formula & symmetry & method & modulus of elasticity in shear [GPa] & Young's modulus [GPa] & expt. \\
\hline
MnIr2 & I41/amd & DFT-r2SCAN & 157 & 392 & - \\
Sr₂Cu₅Al₅ & Cmmm, #65 & DFT-r2SCAN & 52 & 130 & - \\
BiICl₂ & C2/m, #12 & r2SCAN+rVV10 & 5 & 14 & - \\
Sc₁₅MgC₈ & P3m1, #156 & DFT-r2SCAN & 34 & 89 & - \\
1T-TaTe2 & P-3m1 & r2SCAN+D4 & 22 & 54 & - \\
MnAs₂O₆ & P-31m, #162 & r2SCAN+U & 76 & 196 & - \\
UCo3 & R-3m & DFT-r2SCAN & 27 & 76 & - \\
MgRu₅Ga₆ & Immm, #71 & DFT-r2SCAN & 90 & 233 & - \\
LaSnO & P4/nmm, #129 & DFT-r2SCAN & 28 & 75 & - \\
YHf₃N₄ & R-3m, #166 & DFT-r2SCAN & 163 & 403 & - \\
ZrCu₆Si₂ & P4/mmm, #123 & r2SCAN+rVV10 & 57 & 152 & - \\
BaHfSe₃ & P-1, #2 & r2SCAN+rVV10 & 15 & 39 & - \\
MgNiSi₂O₆ & C2/c, #15 & r2SCAN+U & 64 & 165 & - \\
ZrGeTe4 & Cmc21 & r2SCAN+D4 & 18 & 44 & - \\
Sr5Ge2N6 & C2/c & DFT-r2SCAN & 36 & 94 & - \\
CuHgInTe3 & C2221 & DFT-r2SCAN & 18 & 49 & - \\
ZrMo₂ Laves phase & - & DFT-r2SCAN & 61 & 166 & shear modulus = 66.1 GPa (longitudinal and transverse sound velocities) \\
GaIrO₄ & I4₁md, #109 & DFT-r2SCAN & 106 & 277 & - \\
Zr2C & P-3m1 & DFT-PBEsol & 55 & 143 & - \\
Y2Pd4Ga3 & Cmce & DFT-r2SCAN & 35 & 96 & - \\
Li₂Pb₂S₃ & C2/m, #12 & r2SCAN+rVV10 & 20 & 50 & - \\
Na₂PtH₂F₈ & C2/m, #12 & DFT-r2SCAN & 18 & 46 & - \\
AgHf₄N₃ & R-3m, #166 & DFT-r2SCAN & 108 & 275 & - \\
Zr4N3 & C2/m & DFT-r2SCAN & 111 & 283 & - \\